First-principles data

Crystal; Space group; Case; Functional; Remark; Result; experiment
Fe; Fm-3m; -; PBE; doubtful; "density of states within about 0.2 eV of the Fermi energy 1.706 states/eV per atom; average vF 3.597 10⁵ m/s"; -
HgAs2O6; P-31m; -; PET-OMAD-S (machine-learned potential); -; V/N 11.7 Å3/atom; volume 11.28 Å³/atom (293 K, diffraction)
WMo2Pt; P4/mmm; -; PBEsol; -; "⟨ρλ⟩ (orientational average) 5.686 10⁻¹⁶ Ω m²; basal-plane ρλ 5.918 10⁻¹⁶ Ω m²; out-of-plane (c-axis) ρλ product 5.273 10⁻¹⁶ Ω m²; Poisson's ratio (Voigt–Reuss–Hill average) 0.309; vL (polycrystal) 5.509 km/s; transverse elastic wave velocity in the polycrystal 2.894 km/s"; -
CdAgSb; F-43m; -; PET-OMAD-S (machine-learned potential); -; bulk modulus 68 GPa; -
c-BN; -; biaxially strained by +1% in the (001) plane; PBE0; -; theoretical bandgap 6.35 eV; unstrained BN (cubic, F-43m): band gap 6.1 eV
tetragonal perovskite PbTiO3; -; under 5 GPa; GLLB-SC; doubtful; me* 0.91 m_e; -
ordered BaSe0.75S0.25; Pm-3m; -; PBEsol; -; double refraction (ne − no) 0.000; -
AlB3N4; Cm; -; LDA; -; theoretical bandgap 4.41 eV; -
Al3P2Sb; Imm2; -; LDA; -; theoretical Eg^dir 0.631 eV; -
Ti2VCN2; P3m1; -; PBEsol; -; "elastic tensor component C33 542.0 GPa; elastic tensor component C44 229.2 GPa; Drude plasma energy ħω_p averaged over directions 5.225 eV; in-plane Drude plasma frequency 5.246 eV; c-axis unscreened plasma energy 5.183 eV; ⟨ρλ⟩ (orientational average) 9.093 10⁻¹⁶ Ω m²"; -
Cu4ICl3; P-43m; -; GFN1-xTB (tight binding); -; me* 0.34 m_e; -
HfRuPtSi2; I-4m2; -; r2SCAN; -; enthalpy of formation -0.83 eV atom⁻¹; -